With rVV10, we obtain for C₁₈H₄Br₄N₄S₄ (No. 2) a volume per atom of 14 Å³/atom. Calculations on Au₂AlInO₄ (No. 166) with HSE06 yield a theoretical min. direct gap of 3.009 eV. With WC, we obtain for CdBiSeS (No. 160) a volume per atom of 25 Å³/atom. With HSE12s, we obtain for AsSb (No. 186) a theoretical band gap of 0.0 eV. In the lab, AsSb (R3m) shows a band gap of 0 eV (metallic, no gap). Calculations on Ge₃Se₂S (No. 38) with r²SCAN-L (remark: doubtful: it includes the strain energy of another functional's geometry) yield a formation energy per atom of -0.2 eV per atom. With PBEsol, we obtain for BaSrHgSi (No. 216) a bulk modulus B0 of 36 GPa. Calculations on Y₂Se₃ (No. 164) (+0.75% shear strain between [1-100] and [0001]) with HSE06 (remark: doubtful) yield a me* of 0.37 m₀. Calculations on HfTi2Se6 (C2/m) (-2.4% biaxial strain in the (001) plane) with MACE-MPA-0 (machine-learned potential) yield a volume per atom of 24 Å³/atom.